Calculated properties

When CaNi4Pt4Al4 (I4/mmm) is calculated with PBE, the cell volume per atom is 15 Å³ per atom.
We ran r²SCAN+U on Co2Cr2O7 (C2/m, No. 12) and found that its cell volume per atom is 11 Å³ per atom.
We ran HSEsol on Be4MgSe4Te (I-4, No. 82) and found that its cell volume per atom is 19 Å³ per atom.
When KVO3 (potassium vanadium trioxide) (Pma2, No. 28) is calculated with r²SCAN+rVV10, the cell volume per atom is 16 Å³ per atom. Measurements on KVO3 (Pbcm) find a volume of 15.87 Å³/atom (diffraction).
When Li4OsN4 (P42/nmc) is calculated with PBE, the cell volume per atom is 12 Å³ per atom.
We ran r2SCAN on Ba2ReO3N (Immm) and found that its cell volume per atom is 15 Å³ per atom.
When TlInS2 (thallium indium sulfide) (I-4m2, No. 119) is calculated with r2SCAN, the cell volume per atom is 26 Å³ per atom. In the lab, TlInS2 (P63/mmc) shows a volume of 23.43 Å³/atom (diffraction).
When In3Pd (Cmcm, No. 63) is calculated with r2SCAN, the cell volume per atom is 23 Å³ per atom.
When LaPtSb (F-43m) (no spin) is calculated with r2SCAN, the cell volume per atom is 27 Å³ per atom.
When Bi2Hf3S12Sc2 (P1, No. 1) is calculated with r²SCAN+rVV10, the cell volume per atom is 23 Å³ per atom.
When elpasolite-type F6GaK2Na is calculated with HSE06, the cell volume per atom is 14 Å³ per atom.
When Na2UO4 (Cmmm) is calculated with r2SCAN, the cell volume per atom is 16 Å³ per atom. Experimentally, Na2UO4 (Pccn) has a volume of 14.49 Å³/atom (diffraction).
When Ca2O6ScTa (P2_1/c, No. 14) is calculated with r2SCAN, the cell volume per atom is 12 Å³ per atom.
We ran r2SCAN on AsNiTi (P4/nmm, No. 129) and found that its cell volume per atom is 14 Å³ per atom.
We ran PBE on FeRu (P6_3/mmc, No. 194) and found that its cell volume per atom is 13 Å³ per atom.
When CuMnO4 (C2/c, No. 15) is calculated with r2SCAN, the cell volume per atom is 14 Å³ per atom.